{"formula": "NbVS3", "sg": "P-1", "xc": "r2SCAN+rVV10", "volume [Å³ per atom]": 17}
{"formula": "Sc3ZrCo3Pd4Sn4", "sg": "R3m", "xc": "PBEsol", "volume [Å³ per atom]": 17}
{"formula": "In2Sn", "sg": "I4/mmm", "case": "no spin", "xc": "r2SCAN", "volume [Å³ per atom]": 27}
{"formula": "BiMnRhSe4", "sg": "Pnma", "xc": "r2SCAN+rVV10", "volume [Å³ per atom]": 22}
{"formula": "Ca3Zn2O5", "sg": "Pmn2_1", "xc": "r2SCAN", "volume [Å³ per atom]": 13}
{"formula": "Ga2N", "sg": "P222_1", "xc": "r2SCAN", "volume [Å³ per atom]": 14}
{"formula": "ZnGe2P2", "sg": "P2", "xc": "r2SCAN+rVV10", "volume [Å³ per atom]": 20}
{"formula": "CuMgMo2N3", "sg": "R-3m", "xc": "r2SCAN", "volume [Å³ per atom]": 10}
{"formula": "Ba3SrO3", "sg": "P-1", "xc": "r2SCAN", "volume [Å³ per atom]": 30}
{"formula": "LuAlO2F2", "sg": "C2/c", "xc": "r2SCAN", "volume [Å³ per atom]": 11}
{"formula": "AgGeF3", "sg": "P3", "xc": "r2SCAN+rVV10", "volume [Å³ per atom]": 14}
{"formula": "Ag2SiO3", "sg": "P2_12_12_1", "xc": "r2SCAN+rVV10", "volume [Å³ per atom]": 13, "measured": "volume = 13.35 Å³/atom (diffraction)"}
{"formula": "LaMnF6", "sg": "P2_1/m", "xc": "r2SCAN+U", "volume [Å³ per atom]": 13}
{"formula": "In2SnTe", "sg": "R3m", "xc": "r2SCAN+rVV10", "volume [Å³ per atom]": 36}
{"formula": "WFe3P2", "sg": "Pmn2_1", "xc": "r2SCAN", "volume [Å³ per atom]": 12}
{"formula": "NiZrSnO6", "sg": "P312", "xc": "r2SCAN+U+rVV10", "volume [Å³ per atom]": 11}
{"formula": "BaBe2N2", "sg": "I4/mcm", "xc": "SCAN", "volume [Å³ per atom]": 13}
{"formula": "CrGe4", "sg": "P4/mmm", "xc": "r2SCAN", "volume [Å³ per atom]": 18}
{"formula": "MnRuO3(SO4)", "sg": "Cmc2_1", "xc": "r2SCAN+U+rVV10", "volume [Å³ per atom]": 18}
{"formula": "FePd6Au", "sg": "C2/m", "xc": "r2SCAN", "volume [Å³ per atom]": 15}
{"formula": "VOs2", "sg": "I41/amd", "xc": "r2SCAN", "volume [Å³ per atom]": 14}
{"formula": "Fe7SiO12", "sg": "Fdd2", "xc": "r2SCAN+U", "volume [Å³ per atom]": 11}
{"formula": "TaVB2C", "sg": "P3m1", "xc": "r2SCAN", "volume [Å³ per atom]": 9}
{"formula": "MgB2C6", "sg": "P-31m", "xc": "r2SCAN", "volume [Å³ per atom]": 9}
{"formula": "TiSi2O5", "sg": "P1", "xc": "r2SCAN+U", "volume [Å³ per atom]": 14}
{"formula": "Ga2SiS5", "sg": "C2221", "xc": "r2SCAN", "volume [Å³ per atom]": 22}
{"formula": "AuMoN", "sg": "P3m1", "xc": "r2SCAN", "volume [Å³ per atom]": 13}
{"formula": "Bi4Fe2O9", "sg": "Pc", "xc": "r2SCAN+U", "volume [Å³ per atom]": 15}
{"formula": "Ba8Mn8O21", "sg": "C2", "xc": "r2SCAN", "volume [Å³ per atom]": 14}
{"formula": "C3Sb4", "sg": "R-3m", "xc": "r2SCAN+rVV10", "volume [Å³ per atom]": 24}
{"formula": "GaZrO4", "sg": "C2/m", "xc": "r2SCAN", "volume [Å³ per atom]": 12}
{"formula": "AgAu5Se3", "sg": "C2/m", "xc": "r2SCAN+rVV10", "volume [Å³ per atom]": 22}